Task: estimate the GGA-PBEsol result for CdI2-type FeBr2 (space group P-3m1).
Answer: mean density of states in a window of roughly ±0.2 eV centred on EF 0.940 states/eV per atom, mean magnitude of the group velocity on the Fermi surface 1.220 10⁵ m/s, spin polarization around the Fermi energy -100 % and largest local spin magnetic moment μ_spin 3.544 Bohr magnetons
Experiment gives it an ordered moment of 4.4 μB (CdI2-type, for Fe).

Q: What does HSE06@PBE give for a 2D sheet of AgNO2 (silver(I) nitrite) (space group Imm2) (N = 3 layers)?
A: The computed minimum direct band gap is 2.940 eV.

Q: What does GGA-PBE give for the (11-20) surface of GeSi3 (space group R3m) (7.8 Å film with H-terminated surfaces)?
A: The EA is 3.36 eV.

Task: estimate the GGA-PBEsol result for the (001) surface of B33 ZrNi (space group Cmcm) (10.0 Å slab).
Answer: γ_surf 2.12 J m⁻²

Q: What does GGA-PBE give for rock-salt tin monotelluride (space group Fm-3m)?
A: The unit-cell parameter a is 6.406 Å, the volumetric mass density is 6.224 g/cm^3, the average nearest-neighbor distance is 3.203 Å and the Sn–neighbour distance averaged over the 6 closest atoms is 3.203 Å.
When it is measured, a = 6.31 Å (single crystal, single-crystal X-ray diffraction) and the density is 6410 kg/m³, or 6.41 g/cm³ (rock salt, 300 K).

Q: What does HSE give for the (10-11) surface of CaMg2Sb2 (space group P-3m1) (7.1 Å slab)?
A: The VBM depth below vacuum is 5.25 eV.

Task: estimate the DFT-LDA result for Sn2SiGeO8 (space group Immm).
Answer: bulk modulus B 232 GPa

Task: estimate the PBE0@PBE result for the (110) surface of alpha-tin(II) sulfide (3.8 Å slab).
Answer: EA 3.75 eV
Measurements on SnS (Pnma) find an electron affinity of 3.65 eV (single crystal, 300 K, XPS and IPES).

Task: estimate the r²SCAN result for the (010) surface of Cd4S2SeTe (space group Cm) (6.4 Å slab).
Answer: γ_surf 0.33 J m⁻²

Task: estimate the GGA-PBEsol result for the (001) surface of baddeleyite-type NbNO (space group P2_1/c) (10.2 Å slab).
Answer: computed minimum direct band gap 1.573 eV
In experiments on NbNO (P21/c), the optical gap is 2.1 eV (at an unstated temperature, on a film).

Q: What does DFT-LDA give for the (11-20) surface of In2GaAlN4 (space group P3m1) (5.1 Å slab)?
A: The VBM depth below vacuum is 5.43 eV.

Task: estimate the PET-MAD-S 1.6 (machine-learned potential) result for LuYOsAg (space group F-43m).
Answer: formation energy per atom -0.31 eV/atom